At the r2SCAN level, the ordered AlP$_{0.5}$As$_{0.5}$(11$\bar{2}$0) surface in #166 (12.7 Å thin film) (remark: doubtful: it includes the strain energy of another functional's geometry) shows an E$_{surf}$ of 0.84 J m-2.

At the r2SCAN level, B1 calcium telluride (remark: doubtful: it includes the strain energy of another functional's geometry) shows a formation enthalpy of -1.91 eV/atom. In experiments on it, the formation enthalpy is -263.6 kJ/mol, or -1.366 eV/atom (B1, 298.15 K).

According to PBEsol, the HfZr$_{2}$N$_{3}$(010) surface in #71 (9.1 Å thin film) has an E$_{surf}$ of 1.71 J m-2.

At the MACE-MPA-0 (machine-learned potential) level, Zr$_{3}$Zn in #194 shows a formation enthalpy of -0.11 eV/atom.

According to HSEsol, the (010) surface of Pb2ZrTiO6 in Amm2 (16.0 Å film) has an electron affinity (EA) of 2.80 eV.

According to MEAM (force field), the CoCu(10$\bar{1}$0) surface in #164 (6.5 Å thin film) has an E$_{surf}$ of 1.59 J m-2.

According to HSE06@PBE, a neutral native O interstitial (O$_{i}$) in MgZn$_{2}$O$_{3}$ in #156 (supercell of 36 atoms) has a calculated maximum bandgap in the neighbourhood of the Fermi energy of 3.079 eV and a calculated E$_{LUMO}$ − E$_{HOMO}$ of 3.079 eV. As measured, MgZn2O3 (alloy, P63mc) has a band gap of 3.99 eV (film, optical transmission).

According to MACE-MPA-0 (machine-learned potential), the (010) surface of As2CrV in Pmc2_1 (18.5 Å film) has an E$_{surf}$ of 1.67 J m-2.

At the PBEsol level, the (11-20) surface of PbSiGe2 in R3m (8.3 Å film) shows a calculated bandgap energy of 0.00 eV.

At the PBE+D3(BJ) level, the (010) surface of GeSiN2O in Cm (4.5 Å film) shows an electron affinity (EA) of 5.65 eV.

According to r2SCAN, YPtGa$_{3}$ in #119 has an electronic DOS in a window of about ±0.4 eV centered on the Fermi energy of 0.364 states/eV per atom.

At the LDA level, P-site B (BP) in a sheet of Ti$_{2}$Te$_{2}$P (14.3% B doping) shows an electronic DOS in a window of about ±0.4 eV centered on the Fermi energy of 0.503 states/eV per atom.